{"formula": "AlB2-type scandium diboride", "case": "at 6 GPa", "xc": "PET-MAD-S 1.6 (machine-learned potential)", "volume [Å³ per atom]": 9.7, "lab value": "ScB2 (P6/mmm) at ambient pressure: volume = 10.08 Å³/atom (diffraction)"}
{"formula": "GaAlP2", "sg": "P-4m2", "xc": "DFT (LDA)", "remark": "doubtful", "mean electron effective mass [electron masses]": 0.43}